| compound | symmetry | system | functional | calculated minimum vertical band gap [eV] | observed |
|---|---|---|---|---|---|
| SnPtS4 | P2/m | sheet, 2 layers | HSE06@PBE | 2.190 | - |
| tetragonal thallium monoselenide | - | (101)-oriented surface, film thickness 10.8 Å | DFT-r2SCAN | 1.180 | bulk TlSe (I4/mcm): smallest direct gap = 0.99 eV (in the basal plane, polarised optical measurement) |
| KSbO3 | R-3 | (11-20) surface, 11.0 Å film | DFT-PBE | 2.252 | - |
| MgZnO2 | P3m1 | (11-20)-oriented surface, film thickness 6.5 Å | DFT-PBEsol | 2.082 | MgZnO2 (alloy, P63mc): band gap = 4.5 eV (film) |
| orthorhombic magnesium silicon nitride | - | (010)-oriented surface, film thickness 12.9 Å | PBE0@PBE | 5.280 | MgSiN2 (Pna21): smallest direct gap = 6.35 eV (film, optical transmittance) |
| In2AlAsSb2 | Imm2 | (010)-oriented surface, film thickness 6.6 Å | HSE06@PBE | 1.097 | - |
| NaBaBi | P-62m | - | DFT-PBEsol | 0.391 | - |
| SiGe | R-3m | - | rSCAN | 0.796 | - |
| In2SeS | P-3m1 | isolated sheet, 3-layer | HSE06@PBE | 1.611 | - |
| ThTe2I2 | C2/m | sheet, 1 layer | DFT-HSE06 | 2.255 | - |
| BaSrO2 | R-3m | (11-20)-oriented surface, film thickness 5.7 Å | HSE06@PBE | 2.284 | - |
| CdI2-type magnesium iodide | P-3m1 | - | HSE06+D3(BJ) | 4.760 | - |
| Sn2SSe | Pmc21 | isolated sheet, 4-layer | DFT-PBE | 0.917 | - |
| lithium fluoride (LiF) | - | - | HSE06@PBE | 11.44 | band gap = 14.2 eV |
| yellow-phase cesium lead iodide | - | (010)-oriented surface, film thickness 7.1 Å | revPBE | 2.582 | - |
| YScN2 | P4/mmm | - | DFT-HSE06 | 0.956 | - |
| hafnium titanate (HfTiO4) | P21/c | (001)-oriented surface, film thickness 10.4 Å | WC | 2.525 | - |
| yttrium orthoaluminate (YAlO3) | R-3c | (11-20)-oriented surface, film thickness 8.0 Å | HSE06@PBE | 5.532 | - |
| MoSeS | C2/m | sheet, 1 layer | DFT (LDA) | 1.751 | - |
| GeSiO4 | I41md | (110)-oriented surface, film thickness 4.3 Å | SCAN | 3.712 | - |
| CdHgSe2 | P3m1 | (11-20)-oriented surface, film thickness 8.8 Å | DFT-HSE06 | 1.824 | - |
| GaAlN2 | P3m1 | (11-20)-oriented surface, film thickness 6.3 Å | HSE06@PBE | 3.392 | - |
| SnGeSi | Cm | (010) surface, 4.2 Å film, hydrogen-capped | HSEsol | 2.658 | - |
| CdBiO2Cl | P21/m | - | HSE06@PBE | 4.174 | - |
| Rb2ClBr | P4/mmm | (110)-oriented surface, film thickness 8.7 Å | DFT-r2SCAN | 4.588 | - |
| SiGeN2O | P21 | (100) surface, 9.7 Å film | HSE06@PBE | 4.274 | - |
| SnSi3 | P-3m1 | (10-10)-oriented surface, slab thickness 7.0 Å, H-passivated | DFT-PBE | 0.609 | - |
| AlScO3 | P3m1 | - | PBE+D3(BJ) | 3.575 | - |
| LiAlO2 | P41212 | (001) surface, 4.7 Å film | WC | 3.452 | - |
| Zn2SeTe | Pmn21 | - | HSE06@PBE | 1.737 | ZnSe0.5Te0.5 (alloy, F-43m): band gap = 2.3 eV |
| NaBiF6 | Fm-3m | - | HSE06@PBE | 5.236 | - |
| Ga4AlP5 | R3m | (11-20) surface, 5.8 Å film | DFT-PBEsol | 0.502 | - |